Simulation summary

Crystal & Space group & Case & experiment & Method & Remark & Result \\
\hline
SnGe3SSe3 & Pmm2 & - & - & PET-OMat-S (machine-learned potential) & - & volume 24.2 Å³ per atom \\
LiBi & P4/mmm & - & Debye temperature = 133 K (calorimetric, T^3 term of low-temperature heat capacity in 1 kOe) & PET-MAD-S 1.6 (machine-learned potential) & - & elastic constant C44 7.35 GPa; Poisson's ratio (Hill average) 0.355; longitudinal speed of sound in a polycrystal 2.626 km/s; transverse speed of sound in a polycrystal 1.244 km/s; elastic Debye temperature 144.8 K \\
SnSe & - & ultrathin sheet, in the unit cell of GeSe & - & DFT-PBEsol & - & ionization potential 4.10 eV \\
rhombohedral AgCoO$_2$ & R-3m & - & - & DFT-PBE & without LO-TO splitting & highest zone-center phonon frequency 614 cm⁻¹ \\
trigonal Cd$_3$HgSe$_4$ & P3m1 & - & - & PET-OMAD-S (machine-learned potential) & without LO-TO splitting & highest zone-center phonon frequency 191 cm⁻¹ \\
monoclinic Ge$_2$SiN$_4$ & Pm & +1% uniaxial strain parallel to [010] & - & DFT (LDA) & - & theoretical smallest direct gap 3.149 eV \\
MgAl$_2$O$_4$ spinel & - & - & - & B3LYP & - & theoretical band gap 7.60 eV \\
tetragonal FeCoNi & I4mm & - & - & DFT-PBEsol & - & formation energy 0.01 eV per atom \\
layered perovskite K$_2$MnF$_4$ & - & -1.5% uniaxial strain parallel to [110] & - & DFT-PBEsol & - & volume 16.3 Å³ per atom \\
rhombohedral YInN$_2$ & R-3m & - & - & DFT-PBE & - & elastic Debye temperature 457.8 K \\
CsNiSO4 & Pnma & - & - & PBE+U & - & largest spin moment on one atom 0.990 μB \\
trigonal AlBCTe & P3m1 & - & - & r2SCAN+rVV10 & - & volume 15.2 Å³ per atom \\
Ga3P2As & P3m1 & at 6 GPa & - & GFN1-xTB (tight binding) & - & volume 21.2 Å³ per atom \\
Ge3Si3N8 & Imm2 & -0.75% biaxial strain in the (001) plane & - & DFT-PBEsol & - & energy relative to the unstrained cell 1.858 meV/atom; mean in-plane stress, positive in tension -3.829 GPa \\
trigonal Pt$_2$TlS$_3$ & P-3m1 & (0001) biaxial strain, ε = -0.75% & - & DFT-PBE & - & lattice constant a 7.148 Å; lattice constant c 6.315 Å; density 8.209 g/cm³; mean distance to the nearest neighbour 2.487 Å; shortest distance from S to its first shell of neighbours 2.357 Å; longest distance from S to its first shell of neighbours 2.408 Å \\
anti-CdCl2-type Cs$_2$O & - & under an applied pressure of 2 GPa & Cs2O (R-3m) at ambient pressure: volume = 33.10 Å³/atom (diffraction) & DFT-PBEsol & - & volume 28.7 Å³ per atom \\
6H-RbMgF$_3$ & - & (0001) biaxial strain, ε = -1.2% & - & DFT-PBEsol & - & volume 13.7 Å³ per atom \\
rhombohedral Ti$_8$C$_5$ & R-3m & (11-20) biaxial strain, ε = -1% & - & PET-OMat-S (machine-learned potential) & - & volume 12.3 Å³ per atom \\
monoclinic ZrNi$_3$GeSi$_3$ & Pm & - & - & MACE-MPA-0 (machine-learned potential) & - & formation energy -0.43 eV per atom \\
rhombohedral InB$_4$N$_5$ & R3m & - & - & DFT-PBE & - & density 4.885 g/cm³; mean distance to the nearest neighbour 1.644 Å; lattice constant a 2.619 Å; lattice constant c 39.17 Å; mean distance from the In site to its 4 nearest neighbours 2.545 Å \\
FePt3 & P4/mmm & at 6 GPa & - & RPBE & - & theoretical band gap 0.00 eV \\
SrCaTiSnO6 & Pmmm & at 5 GPa & - & PET-OMAD-S+D3(BJ) (machine-learned potential) & - & volume 11.8 Å³ per atom \\
monoclinic ZrTi$_3$O$_8$ & P2/m & (100) biaxial strain, ε = -3% & - & DFT-PBE & - & longest distance from O to its first shell of neighbours 2.130 Å; strain normal to the (100) plane 3.654 % \\
Sr2ScTaO6 & Amm2 & +1.8% shear strain between [001] and [100] & - & SevenNet-l3i5 (machine-learned potential) & - & energy relative to the unstrained cell 0.903 meV/atom; shear stress 1.173 GPa \\
MnFePtCo5 & Pmmm & - & - & DFT-PBE & - & density of states within about 0.2 eV of the Fermi level 1.138 states/eV per atom; spin polarisation near the Fermi level -52.14 %; largest spin moment on one atom 3.029 μB \\
tetragonal Na$_2$TaNbO$_6$ & P4/mmm & +2.25% shear, axes [001] and [100] & - & DFT-PBE & - & energy relative to the unstrained cell 1.525 meV/atom; shear stress 1.749 GPa \\
Ge3Si5 & Cm & -1.5% uniaxial strain along [100] & - & DFT-PBEsol & - & longest distance from Si to its first shell of neighbours 2.382 Å; mean transverse strain 0.281 % \\
hexagonal Ag$_2$InAlO$_4$ & P-6m2 & - & - & MACE-MPA-0+D3(BJ) (machine-learned potential) & - & volume 13.0 Å³ per atom \\
2H-GaSb & - & - & GaSb (P63mc): band gap = 0.84 eV (nanostructure, monochromated valence EELS onset) & GW (G0W0 from PBE) & - & theoretical band gap 0.68 eV \\
orthorhombic Ru$_3$NiSi$_8$ & Cmmm & - & - & DFT-r2SCAN & doubtful: it includes the strain energy of another functional's geometry & formation energy -0.29 eV per atom \\
orthorhombic BaTeF$_6$ & Fdd2 & uniaxially strained by +2% along [010], zero transverse strain & - & optB88-vdW & doubtful & hole mass (harmonic mean over directions) 7.223 m_e \\
monoclinic Hf$_2$Ti$_3$VN$_6$ & Cm & - & - & DFT-r2SCAN & - & formation energy -1.78 eV per atom \\